1. CaCrO4 in I41/amd, (110) surface, 10.4 Å film: r2SCAN+rVV10 (remark: doubtful) EA 5.22 eV
2. B1 BaO, (0 0 1) slab, film thickness 5.5 Å: SCAN EA 0.83 eV; vs lab value: BaO (Fm-3m): electron affinity 0.57 eV (powder, quoted from Tsou and Hensley)
3. Bi₃SbTe₆ in No. 6, isolated sheet, N = 2 layers: HSE06@PBE EA 4.23 eV
4. InAlNSb in R3m, (11-20) surface, 3.9 Å film: PBE EA 3.74 eV